Calculated properties

orthorhombic ZnBeTe<sub>2</sub> in #31, uniaxial strain ε = +2.4% along [001]
functional: AM05
computed smallest direct gap: 1.977 eV

chalcopyrite magnesium silicon nitride
functional: HSE06 hybrid DFT
computed smallest direct gap: 5.004 eV
experimental value: MgSiN2 (Pna21): smallest direct gap = 6.35 eV (film, optical transmittance)

monoclinic Mg<sub>4</sub>GeSe<sub>3</sub>S<sub>2</sub> in #8
functional: HSE12s
computed smallest direct gap: 1.702 eV

cubic TaInF<sub>6</sub> in #225
functional: LDA (VWN)
computed smallest direct gap: 3.980 eV

chalcopyrite CuInS2 in I-42d, -3% biaxial strain in the (100) plane
functional: B3LYP
computed smallest direct gap: 1.450 eV
energy relative to the unstrained structure: 9.692 meV per atom
mean biaxial stress (tension positive): -2.358 GPa
experimental value: unstrained CuInS2 (chalcopyrite, I-42d): band gap = 1.53 eV (300 K)

monoclinic ZnN<sub>6</sub> in #14, uniaxial strain ε = -0.75% along [010]
functional: r2SCAN+D3(BJ)
computed smallest direct gap: 4.278 eV

rhombohedral Sn<sub>4</sub>PbSe<sub>5</sub> in #166
functional: vdW-DF2
computed smallest direct gap: 0.165 eV

triclinic ZnMg<sub>3</sub>Cd<sub>2</sub>Se<sub>6</sub> in #1
functional: r2SCAN meta-GGA
computed smallest direct gap: 2.157 eV

orthorhombic ZrMgN<sub>2</sub> in #62
functional: HSE06 hybrid DFT
computed smallest direct gap: 2.493 eV

ilmenite-type zinc metasilicate in #148
functional: HSE06 hybrid DFT
computed smallest direct gap: 6.155 eV

orthorhombic phosphorus(III) fluoride in #40, at 0.5 gigapascals
functional: DD-RSH-CAM
computed smallest direct gap: 11.04 eV

NaSnGaF6 in P312
functional: r2SCAN meta-GGA
computed smallest direct gap: 4.404 eV

rhombohedral AlCd<sub>3</sub>ScO<sub>6</sub> in #160
functional: DFT-LDA
computed smallest direct gap: 0.710 eV

monoclinic AlBN<sub>2</sub> in #6, biaxially strained by -0.75% in the (100) plane
functional: HSE06 hybrid DFT
computed smallest direct gap: 4.427 eV

CaAgI2Br in C2
functional: evGW0@r2SCAN
computed smallest direct gap: 4.777 eV

monoclinic ZnAg<sub>2</sub>SiSSe<sub>3</sub> in #8
functional: r2SCAN meta-GGA
computed smallest direct gap: 1.068 eV

orthorhombic In<sub>3</sub>Sc<sub>5</sub>N<sub>8</sub> in #71
functional: r2SCAN meta-GGA
computed smallest direct gap: 1.278 eV

tetragonal zinc selenogallate in #111
functional: AM05
computed smallest direct gap: 1.229 eV
experimental value: ZnGa2Se4 (defective stannite, I-42m): band gap = 2.32 eV (single crystal, 298 K, optical absorption)

rhombohedral AgCsF<sub>2</sub> in #166
functional: DD-r2SCANH+SOC
computed smallest direct gap: 7.862 eV

rhombohedral rubidium bisulfide in #160
functional: HSE06 hybrid DFT
computed smallest direct gap: 4.217 eV

monoclinic Ir<sub>2</sub>SbAsSe<sub>2</sub> in #4, uniaxial strain ε = -1.5% along [001]
functional: r2SCAN meta-GGA
computed smallest direct gap: 1.719 eV

Cd2SeTe in P-4m2, -1.5% uniaxial strain along [001]
functional: DFT (PBEsol)
computed smallest direct gap: 0.401 eV

tetragonal MgLi<sub>2</sub>GeTe<sub>4</sub> in #82
functional: DFT (PBEsol)
computed smallest direct gap: 1.317 eV

MgCd2PClI2 in Pm, on the lattice of MgCd2AsClI2
functional: DD-r2SCANH
computed smallest direct gap: 3.226 eV